Computed values

Within PBEsol, Au2InSn in Pmn2_1, no. 31 is found to have an E_form of -0.19 eV per atom. Within SevenNet-l3i5 (machine-learned potential), Ni4Mn3Al in Im-3m is found to have an E_form of -0.23 eV per atom. Within PBEsol, H4KRb3 in Pm-3m, no. 221 is found to have an E_form of -0.19 eV per atom. NiRu3Si8 in Pm-3m, no. 221 was studied in PBE, where its E_form equals -0.30 eV per atom. Within LDA, F6KRbZr in P-3m1, no. 164 (remark: doubtful: it includes the strain energy of another functional's geometry) is found to have an E_form of -3.59 eV per atom. BiGaTe3 in C2/m was studied in r2SCAN, where its E_form equals 0.00 eV per atom. Within PBEsol, Ti2RuOs in Fm-3m is found to have an E_form of -0.74 eV per atom. Within r2SCAN, SSeSn in Imma, no. 74 is found to have an E_form of -0.46 eV per atom. Janus PtSSe was studied in SevenNet-0 (machine-learned potential) (remark: doubtful: it includes the strain energy of another functional's geometry), where its E_form equals -0.31 eV per atom. An atomically thin sheet of Cl2N2TiZr in P2/m, no. 10 (1 layer) was studied in r2SCAN (remark: doubtful: it includes the strain energy of another functional's geometry), where its E_form equals -1.95 eV per atom. Within LDA, LiNiO2 in C2/m, no. 12 (remark: doubtful: it includes the strain energy of another functional's geometry) is found to have an E_form of -1.63 eV per atom. In the lab, LiNiO2 (R-3m) shows a formation enthalpy of -593.2 kJ/mol (powder, 298 K, high-temperature oxide melt drop solution calorimetry). HfS2Se2Sn in Pm, no. 6 was studied in PET-OMat-S+D3(BJ) (machine-learned potential), where its E_form equals -0.94 eV per atom. Within SevenNet-l3i5 (machine-learned potential), BiIn in P4/nmm, no. 129 is found to have an E_form of -0.01 eV per atom. Within PET-MAD-S 1.6 (machine-learned potential), Al5As2GaSb4 in Pm, no. 6 is found to have an E_form of -0.35 eV per atom. Within PBEsol+D3(BJ), BrCl5Rb2Tl2 in I4mm, no. 107 is found to have an E_form of -1.49 eV per atom. Within PBE, pseudobrookite-type MgO5Ti2 is found to have an E_form of -3.03 eV per atom. In the lab, it shows a formation enthalpy of -2509 kJ/mol, or -3.251 eV/atom (298 K, NIST-JANAF thermochemical tables). Within PBEsol, rock-salt FRb is found to have an E_form of -2.66 eV per atom. As measured, it has a formation enthalpy of -2.89 eV/atom (298 K, thermochemical tables). Within PET-MAD-S 1.6+D3(BJ) (machine-learned potential), a sheet of WAsBr in P63mc (1 layer) is found to have an E_form of -0.08 eV per atom. Within BLYP, BaCaSr2Zr4O12 in Imm2 (remark: doubtful: it includes the strain energy of another functional's geometry) is found to have an E_form of -3.42 eV per atom. MnVP2 in Pmn21 was studied in PBE (remark: doubtful: it includes the strain energy of another functional's geometry), where its E_form equals -0.65 eV per atom. Within PBEsol, MgZr3 in Pm-3m, no. 221 is found to have an E_form of 0.02 eV per atom. Within LDA, AlAs5Ga4 in Cm, no. 8 (remark: doubtful: it includes the strain energy of another functional's geometry) is found to have an E_form of -0.34 eV per atom. AuCd3 in Pm-3m, no. 221 was studied in SevenNet-0 (machine-learned potential), where its E_form equals -0.12 eV per atom. Within PBEsol, C2Hf2NZr in C2/m, no. 12 is found to have an E_form of -1.38 eV per atom. Within PET-OMat-S (machine-learned potential), a sheet of VS2 in R-3m (1 layer) (remark: doubtful: it includes the strain energy of another functional's geometry) is found to have an E_form of -0.87 eV per atom. FeCoNi2 in Pmm2 was studied in PET-OMat-S (machine-learned potential), where its E_form equals -0.02 eV per atom. KRb5F6 in C2/m was studied in PBEsol, where its E_form equals -2.67 eV per atom. Within LDA, S8SnTiW2 in C2/m, no. 12 (remark: doubtful: it includes the strain energy of another functional's geometry) is found to have an E_form of -0.80 eV per atom. Within PBE, Ta4Mo2SiCN4 in Imm2 is found to have an E_form of -0.49 eV per atom. GaAlP2 in P3m1 was studied in PBE, where its E_form equals -0.52 eV per atom. Within PBE, LiNaO6V2 in C2/c, no. 15 is found to have an E_form of -2.34 eV per atom. Within PBE, Ag2P2STe5 in C2, no. 5 is found to have an E_form of 0.05 eV per atom.